Computed values

According to r2SCAN meta-GGA, Cu2CoTi3S8 (R-3m) has a modulus of rigidity of 38.6 GPa, an elastic modulus of 103 GPa, a ν of 0.33, a density ρ of 4.03 g/cm³, a bulk modulus under hydrostatic loading of 100 GPa and a universal anisotropy factor AU of 0.22. According to r2SCAN+rVV10, Au2Se (Pn-3m) has a modulus of rigidity of 0.9 GPa, an elastic modulus of 2.8 GPa, a ν of 0.49, a density ρ of 9.43 g/cm³, a bulk modulus under hydrostatic loading of 68.6 GPa and a universal anisotropy factor AU of 0.08. At the r2SCAN meta-GGA level, BaAg4Al4 (P42/nmc) shows a modulus of rigidity of 18.4 GPa, an elastic modulus of 50.7 GPa, a ν of 0.38, a density ρ of 6.12 g/cm³, a bulk modulus under hydrostatic loading of 69.6 GPa and a universal anisotropy factor AU of 2.2. According to r2SCAN+rVV10, Sn(PF6)F (P1) has a modulus of rigidity of 15.5 GPa, an elastic modulus of 38.8 GPa, a ν of 0.25, a density ρ of 4.23 g/cm³, a bulk modulus under hydrostatic loading of 23.3 GPa and a universal anisotropy factor AU of 1.3. At the r2SCAN meta-GGA level, marcasite FeS2 (Pnnm) shows a modulus of rigidity of 136 GPa, an elastic modulus of 316 GPa, a ν of 0.16, a density ρ of 4.93 g/cm³, a bulk modulus under hydrostatic loading of 155 GPa and a universal anisotropy factor AU of 0.23. As measured, it has a density of 4.92 g/cm³ (marcasite, specific gravity) and a bulk modulus of 146.5 GPa (marcasite, 298 K, DAC XRD compression). As measured, FeS2 (Pa-3) has a Poisson's ratio of 0.16 (295 K, Voigt-Reuss-Hill average of measured elastic constants). As measured, FeS2 (pyrite, Pa-3) has a shear modulus of 125.8 GPa (isotropic mean value for mineral) and a Young's modulus of 299.9 GPa. At the r2SCAN meta-GGA level, Ca4CrN4 (P-1) shows a modulus of rigidity of 46.2 GPa, an elastic modulus of 120 GPa, a ν of 0.30, a density ρ of 3.29 g/cm³, a bulk modulus under hydrostatic loading of 97.0 GPa and a universal anisotropy factor AU of 1.1. At the r2SCAN meta-GGA level, quaternary Heusler MnCoNiSn shows a modulus of rigidity of 78.2 GPa, an elastic modulus of 201 GPa, a ν of 0.28, a density ρ of 8.79 g/cm³, a bulk modulus under hydrostatic loading of 154 GPa and a universal anisotropy factor AU of 0.90. At the r2SCAN meta-GGA level, Cu5(SeO3)4Cl2 (P21/c) shows a modulus of rigidity of 19.9 GPa, an elastic modulus of 50.7 GPa, a ν of 0.28, a density ρ of 4.33 g/cm³, a bulk modulus under hydrostatic loading of 34.9 GPa and a universal anisotropy factor AU of 0.95. At the r2SCAN meta-GGA level, La3Bi5O12 (I-43m) shows a modulus of rigidity of 35.2 GPa, an elastic modulus of 87.3 GPa, a ν of 0.24, a density ρ of 7.50 g/cm³, a bulk modulus under hydrostatic loading of 55.5 GPa and a universal anisotropy factor AU of 0.11. According to r2SCAN meta-GGA, ZrPtSi3 (P2/m) has a modulus of rigidity of 74.0 GPa, an elastic modulus of 192 GPa, a ν of 0.29, a density ρ of 7.39 g/cm³, a bulk modulus under hydrostatic loading of 153 GPa and a universal anisotropy factor AU of 0.29. According to r2SCAN meta-GGA, SrAgAu2Ga2 (P-3m1) has a modulus of rigidity of 29.7 GPa, an elastic modulus of 78.5 GPa, a ν of 0.32, a density ρ of 9.54 g/cm³, a bulk modulus under hydrostatic loading of 69.3 GPa and a universal anisotropy factor AU of 0.59. According to r2SCAN meta-GGA, Hf3Co2Zn3 (P-62m) has a modulus of rigidity of 44.5 GPa, an elastic modulus of 120 GPa, a ν of 0.34, a density ρ of 10.9 g/cm³, a bulk modulus under hydrostatic loading of 127 GPa and a universal anisotropy factor AU of 0.56. According to r2SCAN meta-GGA, LaZn2Al (Cmcm) has a modulus of rigidity of 47.0 GPa, an elastic modulus of 115 GPa, a ν of 0.22, a density ρ of 5.97 g/cm³, a bulk modulus under hydrostatic loading of 69.0 GPa and a universal anisotropy factor AU of 0.25. At the r2SCAN meta-GGA level, Ca6As2ON (P4/mmm) shows a modulus of rigidity of 45.2 GPa, an elastic modulus of 109 GPa, a ν of 0.21, a density ρ of 3.35 g/cm³, a bulk modulus under hydrostatic loading of 62.7 GPa and a universal anisotropy factor AU of 0.00. According to r2SCAN+U, V(PO4)F (P-1) has a modulus of rigidity of 45.4 GPa, an elastic modulus of 112 GPa, a ν of 0.23, a density ρ of 3.29 g/cm³, a bulk modulus under hydrostatic loading of 65.7 GPa and a universal anisotropy factor AU of 3.7. According to r2SCAN meta-GGA, HfPtCuZn (F-43m) has a modulus of rigidity of 25.1 GPa, an elastic modulus of 71.7 GPa, a ν of 0.43, a density ρ of 13.5 g/cm³, a bulk modulus under hydrostatic loading of 168 GPa and a universal anisotropy factor AU of 1.9.